Calculated properties

According to MACE-MPA-0+D3(BJ) (machine-learned potential), InBi$_{8}$LiTe$_{14}$ (P2/m) has a volume of 33 Å³ per atom.
At the revPBE level, GaAl$_{3}$P$_{4}$ (P-43m) shows a volume of 21 Å³ per atom.
At the PBEsol level, Mg$_{2}$PCl (P-6m2) shows a volume of 22 Å³ per atom.
According to TPSS, Na$_{2}$BrCl (P4/mmm) has a volume of 25 Å³ per atom.
According to PET-OMAD-S (machine-learned potential), Nb$_{2}$CN (R-3m) has a volume of 11 Å³ per atom.
At the CHGNet 0.3.0+D3(BJ) (machine-learned potential) level, alpha-bismuth telluride shows a volume of 34 Å³ per atom. As measured, Bi2Te3 (R-3m) has a volume of 33.95 Å³/atom (diffraction).
According to SevenNet-l3i5 (machine-learned potential), In$_{2}$ScYN$_{4}$ (P2/m) has a volume of 13 Å³ per atom.
According to PBEsol, ScLu$_{2}$YO$_{6}$ (R3) has a volume of 14 Å³ per atom.
At the SevenNet-l3i5+D3(BJ) (machine-learned potential) level, zinc-blende gallium nitride (F-43m) shows a volume of 12 Å³ per atom. In the lab, GaN (P63mc) shows a volume of 11.52 Å³/atom (diffraction).
According to PBEsol, Zn$_{3}$MgO$_{4}$ (Pm) has a volume of 12 Å³ per atom.
According to PBE, Hf4Ni4Si3Ge (P-43m) has a volume of 16 Å³ per atom.
According to r²SCAN, K4ZnP2 (R-3m, #166) has a volume of 34 Å³ per atom. Experiment gives it a volume of 34.53 Å³/atom (diffraction).
At the PBE level, InAlO3 (Cm) shows a volume of 12 Å³ per atom.
According to PBEsol, NbYLa$_{2}$O$_{7}$ (Ama2) has a volume of 14 Å³ per atom.
At the PBEsol level, TiW$_{3}$Si$_{2}$C$_{6}$ (P31m) shows a volume of 12 Å³ per atom.
According to r²SCAN, CdTe (cadmium telluride) has a volume of 35 Å³ per atom. When CdTe (F-43m) is measured, the volume is 34.01 Å³/atom (diffraction).
According to LDA, Ge$_{18}$SnSi (Cm) has a volume of 23 Å³ per atom.
At the Stillinger-Weber (force field) level, Zn$_{2}$STe (P3m1) shows a volume of 24 Å³ per atom.
At the SevenNet-l3i5 (machine-learned potential) level, ZnPtSi$_{2}$ (P-3m1) shows a volume of 18 Å³ per atom.
At the PBE level, W$_{2}$GeSi$_{3}$ (Amm2) shows a volume of 14 Å³ per atom.
According to MACE-MPA-0+D3(BJ) (machine-learned potential), AuLi$_{3}$H$_{4}$O$_{4}$ (Cm) has a volume of 9 Å³ per atom.
According to PBE, TiHfCN (R3m) has a volume of 11 Å³ per atom.
At the MACE-MPA-0 (machine-learned potential) level, ilmenite-type LiTaO3 (R-3) shows a volume of 12 Å³ per atom. Measurements on LiTaO3 (R3c) find a volume of 10.57 Å³/atom (293 K, diffraction).
According to r²SCAN, LiBiO$_{3}$ (lithium bismuthate) (R-3) has a volume of 12 Å³ per atom.